Calculations on tetragonal TiTaO₄ (P4̄m2, tetragonal) with r2SCAN yield a magnetization M of 0.16 μ_B/atom.
With PBEsol, we obtain for orthorhombic FeNi₃B₂ (Fmm2, orthorhombic) (+1% uniaxial strain parallel to [010]) (remark: not the ground state) a V/N of 8.6 Å3/atom.
Calculations on Co2FeMg (P4/mmm) with MACE-MPA-0 (machine-learned potential) yield a bulk modulus of 128 GPa.
With PBE, we obtain for rhombohedral Al₅N₂PAs₂ (R3m, rhombohedral) (-2.4% uniaxial strain parallel to [0001]) a unit cell dimension a of 3.665 Å, a c of 44.35 Å, a ρ of 3.319 g cm⁻³, a mean NN distance of 2.129 Å, a smallest first-neighbour distance of arsenic of 2.344 Å and a distance from As to its farthest first-shell neighbor of 2.414 Å.
With r2SCAN, we obtain for rhombohedral Bi₂S₃ (R3̄m, rhombohedral) a V/N of 24.5 Å3/atom. Experimentally, Bi2S3 (Pnma) has a volume of 24.91 Å³/atom (diffraction).
Calculations on trigonal ordered K₁.₅Li₀.₅CrO₄ (P3̄m1, trigonal) with r2SCAN (remark: doubtful) yield a directional harmonic mean hole mass ⟨1/m_h*⟩⁻¹ of 2.712 mₑ.
Calculations on Na6MnO4 (P63mc) with PBE (remark: doubtful: it includes the strain energy of another functional's geometry) yield a ΔE_f of -1.28 eV per atom.
With PBEsol, we obtain for hexagonal HfSiC₂ (P6₃mc, hexagonal) ((101̄0) plane strained biaxially by +0.5%) a c of 10.77 Å, a ρ of 7.330 g cm⁻³, a mean NN distance of 1.947 Å, a smallest first-neighbour distance of hafnium of 2.077 Å, a distance from Hf to its farthest first-shell neighbor of 2.232 Å and an out-of-plane strain ε_⊥ for the (101̄0) orientation of -0.389 %.